Calculated properties

We ran GGA-PBEsol on In substituting for Al (site 1 of 2) in Ni4GaAl3 (P4/mmm) (16.7% In) and found that its D(E) averaged from about 0.4 eV below to about 0.4 eV above EF is 0.440 states/eV per atom.
When Ge2WCrTe6 (R3) is calculated with PBE+D3(BJ) (remark: doubtful), the D(E) averaged from about 0.2 eV below to about 0.2 eV above EF is 0.359 states/eV per atom and the spin polarization near the Fermi level is 37.65 %.
We ran PET-OMat-S (machine-learned potential) on neutral antisite As on the Sb sublattice (AsSb) (site 2 of 2) in ordered InAs0.5Sb0.5 (R3m, no. 160) (supercell size: 32 atoms, reference: pure elements) and found that its formation enthalpy is -0.3 eV.
When the (110) surface plane of YScN2 (P4/mmm, no. 123) (4.7 Å slab) is calculated with HSE03, the electron affinity is 2.1 eV.
When S on the N site (SN) in TaN (P63/mmc, no. 194) (dopant: S, 6.25%) is calculated with rev-vdW-DF2, the D(E) averaged from about 0.4 eV below to about 0.4 eV above EF is 0.256 states/eV per atom.
We ran PBE+D3(BJ) on a nanosheet of AlVTe4 (P2/m, no. 10) (layer number N = 1) and found that its cleaving energy is 0.5 J/m^2.
We ran TPSS on N on the Se site (NSe) in ZrSnS3Se (P3m1, no. 156) (substitution level 1/4) and found that its net spin magnetic moment per cell is 1 μB and its maximum site-projected spin moment is 0.562 μB.
When Sb on the Ge site (SbGe) (site 1 of 2) in HfSnGe2O8 (I-4, no. 82) (substitution level 1/8) is calculated with GGA-PBE, the unit-cell parameter a is 4.896 angstrom, the unit-cell parameter c is 10.97 angstrom, the ⟨d⟩ from the doped site to its 4 NNs is 2.070 angstrom and the per-atom volume change ΔV/V0 is 2.942 %.
We ran GGA-PBEsol on the (100) surface plane of rutile OsO2 (8.9 Å slab) and found that its electron work function is 5.4 eV.
We ran r²SCAN on a neutral Zn vacancy in MgZn2As2P4 (P-42m) (36-atom cell, from the pure elements) and found that its formation enthalpy is 0.5 eV.
We ran r²SCAN on the (100) surface plane of LaCuOSe (P4/nmm, no. 129) (6.0 Å slab) and found that its VBM depth below vacuum is 3.3 eV.
When a nanosheet of AgCuI2 (P21/m, no. 11) (layer number N = 1) is calculated with revPBE+D3(BJ), the electron affinity is 2.8 eV.
We ran GGA-PBEsol on a neutral Ta monovacancy (VTa) in K3Ta2NbO9 (P4/mmm, no. 123) (30 atoms per supercell) (remark: doubtful: the moment doesn't fit the electron count, so bands are partly filled on this k-mesh) and found that its computed width of the largest electronic gap close to EF is 1.529 eV and its computed gap between the highest occupied and lowest unoccupied levels is 0.000 eV.
We ran SCAN on the (10-10) surface of wurtzite AlSb (P63mc) (3.8 Å film) (remark: doubtful: it includes the strain energy of another functional's geometry) and found that its γ_surf is 0.5 J/m^2.
When YScO3 (R3, no. 146) is calculated with RPBE (remark: doubtful: it includes the strain energy of another functional's geometry), the E_f is -3.3 eV atom⁻¹.
We ran LDA on a neutral K monovacancy (VK) in parascandolaite (KMgF3) (40 atoms per supercell) (remark: doubtful) and found that its net spin magnetic moment per cell is 0.002 μB and its maximum site-projected spin moment is 0.000 μB.
We ran r²SCAN on a neutral O interstitial (O_i) in ordered Ge0.25Si0.75O2 (C2, no. 5) (24 atoms per supercell) and found that its displacement d_max of the most displaced host atom is 0.808 angstrom.
When a neutral Si vacancy in SiO2 (P3121) (27-atom cell, Si-rich) is calculated with PET-OMat-S (machine-learned potential), the formation enthalpy is 15.9 eV.
When a neutral Si vacancy (next to 1 Mo, 3 Nb, 9 Si and 1 Ti) in TiNb2MoSi8 (C222) (24-atom cell) is calculated with GGA-PBE, the D(E) averaged from about 0.4 eV below to about 0.4 eV above EF is 0.388 states/eV per atom.
We ran LDA on a nanosheet of ordered Sn0.5Ge0.5Se (Pmc21, no. 26) (number of layers: 2) (remark: doubtful) and found that its VBM depth below vacuum is 4.3 eV.
When anosovite-type Ta3N5 is calculated with LDA (remark: doubtful: it includes the strain energy of another functional's geometry), the E_f is -1.4 eV atom⁻¹. Measurements on it find a formation enthalpy of -849.8 kJ/mol (powder, high-temperature oxide melt drop solution calorimetry).
When the (010) surface plane of WGeSi (Fmm2, no. 42) (7.0 Å slab) is calculated with r²SCAN, the D(E) averaged from about 0.2 eV below to about 0.2 eV above EF is 0.587 states/eV per atom.
When the (10-11) surface plane of ilmenite-type LiNbO3 (17.3 Å slab) is calculated with HSE06@PBE, the electron affinity is 3.0 eV. As measured, LiNbO3 (R3c) has an electron affinity of 1.5 eV.
When Au on the Ni site (AuNi) in O1-NiO2 (P-3m1, no. 164) (-0.5% (0001) epitaxial strain, dopant fraction 1/9) is calculated with GGA-PBEsol, the computed width of the largest electronic gap close to EF is 0.809 eV and the computed gap between the highest occupied and lowest unoccupied levels is 0.000 eV.